Computed values

As measured, SrSeO4 (P21/c) has a volume of 14.52 Å³/atom (diffraction). Calculations on SrSeO4 (space group I41/a) with HSE06 yield a volume per atom of 14.1 Å³/atom.